compound  space group  system  observed  theory  remark  result
BeCl$_{2}$ (beryllium chloride)  P$\bar{3}$m1  ultrathin sheet, 3-layer-thick film  -  rev-vdW-DF2  -  calculated electronic band gap 5.84 eV
tetragonal BaO$_{2}$  I4/mmm  (001) surface plane, 16.9 Å thick  -  MACE-MPA-0 (machine-learned potential)  -  surface energy per unit area 0.40 J/m^2
GeHfO$_{8}$SiZr  I$\bar{4}$  neutral Zr-on-Hf antisite defect (ZrHf), 48-atom cell, μ$_{i}$ = μ$_{i}$(pure element)  -  PBEsol  doubtful  ΔE$_{f}$ 0.34 eV
intermetallic Cu$_{3}$Al  Pmmn  (100) surface plane, 8.5 Å thick  -  PBEsol+D3(BJ)  -  density of electronic states g(E) within roughly 0.2 eV on either side of the Fermi level 0.377 states/eV per atom
SnZnTe2  R3m  Hg substituting for Zn, 1 in 7  -  r²SCAN+D3(BJ)  -  ΔE$_{sub}$ 0.72 eV
open-framework Si (Si24)  Cmcm  neutral lattice vacancy (VSi) (site 1 of 3), 36-atom host supercell  -  PBE  -  average outward movement of the atoms coordinating the defect site -0.152 Å; maximum host-atom displacement 0.408 Å
δ-Al$_{3}$Ni$_{2}$  -  (0001) surface plane, 4.9 Å thick  -  MEAM (force field)  -  surface energy per unit area 1.17 J/m^2
SnGeBi2Sb2S8  R3m  -  -  PBE  -  electron effective mass 0.27 m_0
intermetallic Mg$_{3}$Sn  P6$_{3}$/mmc  (0001) surface plane, 7.8 Å thick  -  PBEsol  -  surface energy per unit area 0.57 J/m^2
AlO$_{4}$P  I$\bar{4}$  (100) surface plane, 7.6 Å thick  -  HSE06@PBE  -  calculated smallest direct gap 5.628 eV
GePt$_{4}$Si$_{3}$  Pm  -  -  r2SCAN  doubtful: it includes the strain energy of another functional's geometry  E$_{f}$ -0.63 eV atom⁻¹
C$_{2}$N$_{2}$Nb$_{3}$Ti  P$\bar{6}$m2  (11$\bar{2}$0) surface plane, 4.6 Å thick  -  WC  doubtful: it includes the strain energy of another functional's geometry  surface energy per unit area 3.25 J/m^2
GeHfO$_{8}$SiSn  C2  -  -  PBEsol  -  V/N 19.0 Å³/atom
TiPtSe$_{4}$ (titanium platinum selenide)  P$\bar{3}$m1  neutral Pt vacancy (VPt), 24-atom cell, μ$_{i}$ = μ$_{i}$(pure element)  -  SCAN  doubtful: it includes the strain energy of another functional's geometry  ΔE$_{f}$ 3.71 eV
zinc-blende CSi  -  -  volume = 10.35 Å³/atom (diffraction)  PBE+D2  -  V/N 10.3 Å³/atom
zinc-blende BiTl  -  (110) surface plane, 9.7 Å thick  -  PBEsol+D3  doubtful: the cells may differ in a second way, such as a distortion that only some of them made, so their differences needn't come from the stated change  density of electronic states g(E) within roughly 0.2 eV on either side of the Fermi level 0.125 states/eV per atom
Zr4AuP  P4/mcc  (101) surface, 6.2 Å film  -  PBEsol  -  electron work function 3.58 eV
Mg2CdO3  Immm  (010) surface, 6.7 Å film  -  PBEsol  -  surface energy per unit area 0.75 J/m^2
MoSSe  P$\bar{3}$m1  ultrathin sheet, 5-layer-thick film  -  PBE0@PBE  -  calculated smallest direct gap 2.200 eV
TaW5  P2/m  (100) surface, 5.5 Å film  -  LDA  -  surface energy per unit area 4.04 J/m^2
TiSn2Se6  P-3m1  neutral F interstitial, 36-atom cell, from the pure elements  -  PET-MAD-S 1.6+D3(BJ) (machine-learned potential)  doubtful: the cell, or its vacuum, may be too small for this result  ΔE$_{f}$ -1.68 eV
Al$_{2}$AsP  R3m  (11$\bar{2}$0) surface plane, 9.9 Å thick  -  PBEsol  -  surface energy per unit area 0.89 J/m^2
CdClHO  P6$_{3}$mc  N substitutional on O (NO), 1 out of 8  -  PBE  -  calculated largest spacing between adjacent energy levels near the Fermi level 1.875 eV; calculated gap between the highest occupied and lowest unoccupied levels 0.000 eV
YTaO4  P21  (100) surface, 5.1 Å film  -  PBE  doubtful: it includes the strain energy of another functional's geometry  surface energy per unit area 1.00 J/m^2